DFT results

HfZrSnSe6 (P3m1, trigonal)
functional: PBE
theoretical widest gap near the Fermi level: 0.372 eV
theoretical gap between filled and empty levels: 0.372 eV

ordered AlAs0.5Sb0.5 (P-4m2, tetragonal)
functional: TPSS
theoretical widest gap near the Fermi level: 0.814 eV
theoretical gap between filled and empty levels: 0.814 eV

tin disulfide, two-dimensional (2D) nanosheet
functional: r2SCAN
theoretical widest gap near the Fermi level: 1.892 eV
theoretical gap between filled and empty levels: 1.892 eV

Pb3S2Se (P-3m1)
functional: PBE0@PBE
theoretical widest gap near the Fermi level: 1.185 eV
theoretical gap between filled and empty levels: 1.185 eV

tantalum pentoxide (Cmmm, orthorhombic)
functional: HSE06@PBE
theoretical widest gap near the Fermi level: 3.940 eV
theoretical gap between filled and empty levels: 3.940 eV
experiment: Ta2O5 (phase not stated): band gap = 4.0 eV (n-type)

Sn3SSe5, P_{Se} defect (site 4 of 5) in a sheet, 1 out of 15
functional: PBEsol
remark: doubtful: the moment doesn't fit the electron count, so bands are partly filled on this k-mesh
theoretical widest gap near the Fermi level: 0.592 eV
theoretical gap between filled and empty levels: 0.000 eV

Cu2Ga2SSe3 (C2, monoclinic)
functional: HSE06
theoretical widest gap near the Fermi level: 1.317 eV
theoretical gap between filled and empty levels: 1.317 eV
experiment: CuGaS0.5Se1.5 (alloy, I-42d): optical gap = 1.67 eV (absorption)

WSeTe, Cl_{Te} defect in a sheet, 1 out of 12
functional: LDA
theoretical widest gap near the Fermi level: 1.330 eV
theoretical gap between filled and empty levels: 0.000 eV

3R-copper gallium oxide, V_{Cu}[0] defect, cell size N_atoms = 28
functional: r2SCAN+D3(BJ)-ATM
theoretical widest gap near the Fermi level: 1.768 eV
theoretical gap between filled and empty levels: 0.000 eV
experiment: undoped CuGaO2 (R-3m): band gap = 2.55 eV (powder, optical absorption)

CdZn5S4Se2 (P3m1, trigonal)
functional: HSE06@PBE
theoretical widest gap near the Fermi level: 2.276 eV
theoretical gap between filled and empty levels: 2.276 eV

WMo3S5Se3 (Pm, monoclinic), Bi_{Se} defect (next to 3 Mo), 1 out of 6
functional: HSEsol
theoretical widest gap near the Fermi level: 0.958 eV
theoretical gap between filled and empty levels: 0.000 eV

Cd3S2Se (Cm), neutral Se vacancy (site 1 of 2), 36-atom cell
functional: HSE03
theoretical widest gap near the Fermi level: 2.312 eV
theoretical gap between filled and empty levels: 2.312 eV